Computed values

We ran HSE06 on In3SbSeS in Cmcm and found that its density of states within about 0.4 eV of the Fermi energy is 0.269 states/eV per atom.
When Ta2MoZn in P4/mmm is calculated with PBEsol, the bulk modulus is 204 GPa.
We ran LDA on MgIn2Se2Te2 in P1 and found that its enthalpy of formation is -0.57 eV atom⁻¹.
When Hg4Zn4Se3S5 in P1 is calculated with LDA, the hole effective mass (harmonic mean over directions) is 0.117 m0 and the enthalpy of mixing ΔH_mix from the Pna21 end members HgZnS2 and HgZnSe2 is 1.303 meV atom⁻¹.
When HfZrB2 in Amm2 is calculated with PET-OMAD-S (machine-learned potential), the average volume per atom is 12.9 Å^3/atom.
We ran LDA on Ti6Nb2MoNi3 in Cmmm (remark: doubtful: it includes the strain energy of another functional's geometry) and found that its enthalpy of mixing ΔH_mix from the P4/mmm end members Ti2NbNi and Ti2MoNi is 5.875 meV atom⁻¹.
When CuAu-ordered CuAlSe2 in P-4m2 ([110] axis strained uniaxially by -1.6%) is calculated with HSE06+D3 (remark: doubtful: the cell may not be fully relaxed), the average volume per atom is 21.6 Å^3/atom. In experiments on unstrained CuAlSe2 (I-42d), the volume is 21.54 Å³/atom (diffraction).
When ZnHg3Se4 in Cm is calculated with HSE06, the calculated bandgap energy is 0.35 eV.
We ran HSE06 on Ta4NiIr7 in C2/m and found that its density of states within about 0.4 eV of the Fermi energy is 0.374 states/eV per atom and its enthalpy of mixing ΔH_mix from the Cmmm end members TaIr2 and TaNi2 is -10.16 meV atom⁻¹.
We ran PET-MAD-S 1.6 (machine-learned potential) on LaZrAs in P4/nmm and found that its bulk modulus is 63 GPa.
When Sc2PN in R-3m is calculated with LDA, the resistivity–mean free path product in the basal plane is 17.65 10⁻¹⁶ Ω m² and the product of resistivity and electron mean free path along the c direction is 38.98 10⁻¹⁶ Ω m².
We ran SCAN+rVV10 on MnGa in Cmcm and found that its average volume per atom is 14.2 Å^3/atom.